First-principles data

PBE0@PBE gives the (100) surface of Ga5As4Sb (Imm2) (8.1 Å film) an electron affinity of 3.39 eV. GGA-PBE predicts that tetragonal Cs3K2Cl5 (P4/mmm) has a lattice constant a of 4.052 Å, a lattice constant c of 20.39 Å, a density of 3.245 g/cm³, a mean distance to the nearest neighbour of 3.485 Å and a shortest distance between two atoms of 3.425 Å. GGA-PBE gives orthorhombic HfTi4N5 (Immm) a density of states within about 0.2 eV of the Fermi level of 0.418 states/eV per atom. PET-OMat-S+D3(BJ) (machine-learned potential) predicts that monoclinic InGaAl2As2Sb2 (Pm) has a longitudinal speed of sound in a polycrystal of 4.318 km/s, a transverse speed of sound in a polycrystal of 2.373 km/s and an elastic Debye temperature of 261.6 K. LDA gives a Cr_Mo center (site 2 of 2) in tetragonal Mo3Fe3Al2C2 (P-4m2) (16.7% Cr doping) a density of states within about 0.4 eV of the Fermi level of 0.963 states/eV per atom, a spin polarisation near the Fermi level of -21.85 %, a net spin moment of the cell of 9.411 μB and a largest spin moment on one atom of 1.609 μB. LDA gives a V_Ga× center (3-fold site) in rhombohedral Ga2CS (R3m) (relative to the pure elements, supercell of 28 atoms) (remark: doubtful) a formation energy of 5.42 eV. rev-vdW-DF2 predicts that a neutral W vacancy (next to 6 Te) in W2Mo2Se3Te5 (P3m1) (36-atom cell) has a mean outward shift of the defect site's first shell of neighbours of -0.093 Å and a largest shift of a host atom of 0.111 Å. HSE06@PBE gives a (110)-oriented surface of zincblende ZnO (6.5 Å thin film) a computed smallest direct gap of 2.952 eV. Experiment gives bulk ZnO (zinc blende, F-43m) a band gap of 3.27 eV. GGA-PBEsol gives a Si_Sb center in a sheet of AlSb (on 1 of 18 sublattice sites) a density of states within about 0.4 eV of the Fermi level of 0.506 states/eV per atom. GGA-PBEsol predicts that hexagonal MoAl5 (P6_322) has a volume of 15.2 Å³/atom. When MoAl5 (P6322) is measured, the volume is 15.43 Å³/atom (diffraction). SevenNet-0 (machine-learned potential) gives tetragonal YSi2TaO8 (I-4) a shear modulus (Hill average) of 83.21 GPa, a Young's modulus (Hill average) of 217.8 GPa, an elastic constant C11 of 349.1 GPa, an elastic constant C12 of 156.0 GPa, an elastic constant C13 of 121.5 GPa and an elastic constant C33 of 249.1 GPa. PBE+D3(BJ) predicts that a free-standing 2D crystal of hexagonal WS2 (P6_3/mmc) (number of layers: 2) has a computed smallest direct gap of 1.880 eV. In experiments on bulk WS2 (P63/mmc), the smallest direct gap is 1.98 eV (300 K, A exciton transition energy, exciton binding not added). SevenNet-0 (machine-learned potential) predicts that an As_Se center (next to 3 Bi) in a sheet of Bi3SbSe3Te3 (on 1 of 6 sublattice sites) has a substitution energy of 1.02 eV. LDA predicts that hexagonal HfZr3 (P6_3/mmc) has a density of states within about 0.2 eV of the Fermi level of 0.960 states/eV per atom. GGA-PBE gives a V_Zr× center (site 2 of 2) in rhombohedral Zr3NbC4 (R-3m) (32-atom simulation cell) a density of states within about 0.4 eV of the Fermi level of 0.320 states/eV per atom. LDA gives PdPtGe2 (Pmc21) a formation energy of -0.48 eV/atom. HSE predicts that Fe2TaVO8 (Amm2) (remark: doubtful: it includes the strain energy of another functional's geometry) has an energy of mixing from FeVO4 and FeTaO4 in the Cmcm structure of 8.177 meV/atom. r²SCAN predicts that a (010)-oriented surface of orthorhombic GeSnO4 (Cmmm) (13.3 Å thin film) has an electron affinity of 6.18 eV. GGA-PBEsol predicts that Pt2GeSi (Pmma) has a density of states within about 0.2 eV of the Fermi level of 0.165 states/eV per atom. GGA-PBE predicts that tetragonal HfZrGeSiO8 (I-4) has a formation energy of -2.77 eV/atom. PBE0+D3(BJ) gives monoclinic In2O3 (C2/m) a computed band gap of 2.95 eV. Experiment gives In2O3 (Ia-3) an optical gap of 3.75 eV (direct, undoped). GGA-PBE gives Cs7K5In2As6 (Pm) (remark: doubtful) a hole mass (harmonic mean over directions) of 2.492 m_e. PET-MAD-S 1.6 (machine-learned potential) gives monoclinic Ti2GeSi3 (C2) a formation energy of -0.48 eV/atom. PBEsol+D3 predicts that a sheet of BiSbSeTe2 (R3m) (1 layer) (remark: doubtful) has an ionization energy of 4.98 eV. r²SCAN gives a (110) thin film of GaSb (thickness ≈ 9 Å) an electron affinity of 4.04 eV. r²SCAN gives a (001)-oriented surface of monoclinic Mo2CoS4 (C2/m) (5.4 Å thin film) a density of states within about 0.2 eV of the Fermi level of 0.898 states/eV per atom. MACE-MPA-0 (machine-learned potential) predicts that CoPtNi (P3m1) has a volume of 13.0 Å³/atom. optB88-vdW predicts that Ni substituting for Li in Li2CoTiO4 (C2/m) (25% Ni) has a net spin moment of the cell of 7 μB and a largest spin moment on one atom of 2.289 μB. HSE06@PBE predicts that Sn2GeSi5 (P-42m) has a computed widest gap near the Fermi level of 0.698 eV and a computed gap between filled and empty levels of 0.698 eV. rSCAN gives monoclinic Ga2Al3As2SbP2 (Cm) (remark: doubtful: it includes the strain energy of another functional's geometry) an energy of mixing from Ga2Al3As2Sb3 and Ga2Al3As2P3 in the Cm structure of 23.20 meV/atom. LDA gives a V_Sc× center (site 3 of 3) in trigonal Sc2AlN3 (P-3m1) (relative to the pure elements, supercell of 48 atoms) (remark: doubtful: it includes the strain energy of another functional's geometry) a formation energy of 10.16 eV. SCAN gives a (001) thin film of TiO2 (approximately 14 Å thick, with Se on the outermost O sites) an ionization energy of 6.96 eV.